tetragonal OsTa3 (P4/mmm); PBEsol; G-modulus 113 GPa; Young's modulus 295 GPa
TiNbRu2 (Fm-3m); PBEsol; G-modulus 72 GPa; Young's modulus 196 GPa
Si8BC8P (P3m1); r²SCAN+rVV10; G-modulus 199 GPa; Young's modulus 459 GPa
TaCuSi (P4/nmm); r2SCAN; G-modulus 106 GPa; Young's modulus 273 GPa
orthorhombic CuPSe (Pnma); r2SCAN; G-modulus 28 GPa; Young's modulus 75 GPa
2H-Te2V; r²SCAN+rVV10; G-modulus 20 GPa; Young's modulus 50 GPa
tetragonal Ga3La2O10Pd11Th4 (I4/mmm); r2SCAN; G-modulus 46 GPa; Young's modulus 125 GPa
calcite-type BFeO3 (R-3c); r²SCAN+U; G-modulus 104 GPa; Young's modulus 264 GPa [experiment: shear modulus = 115.1 GPa (trigonal, 298 K, Hill average of single-crystal stiffnesses, Brillouin scattering)]
cubic AuCl6Ge2Na (Pa-3); r2SCAN; G-modulus 6 GPa; Young's modulus 14 GPa
gamma-AgI; r2SCAN; G-modulus 5 GPa; Young's modulus 14 GPa [experiment: AgI (wurtzite, P63mc): shear modulus = 4.39 GPa (298 K, Hill average of measured single-crystal constants, ultrasonic pulse); AgI (β, P63mc): Young's modulus = 12 GPa]
monoclinic Ag2STeTl2 (P21/m); r²SCAN+rVV10; G-modulus 13 GPa; Young's modulus 36 GPa
YScTe2 (P-3m1); r2SCAN; G-modulus 35 GPa; Young's modulus 89 GPa
triclinic Ba4Na2O24Sb2Sn7 (P-1); r2SCAN; G-modulus 31 GPa; Young's modulus 83 GPa
La3Cu3Bi4 (I-43d); r2SCAN; G-modulus 44 GPa; Young's modulus 109 GPa
eta′-Cu6Sn5; r2SCAN; G-modulus 42 GPa; Young's modulus 110 GPa [experiment: shear modulus = 35.9 GPa (ultrasonic pulse-echo), Young's modulus = 112.3 GPa (nanoindentation)]
orthorhombic Cu3Mg2MnSb3 (Imm2); r2SCAN; G-modulus 43 GPa; Young's modulus 109 GPa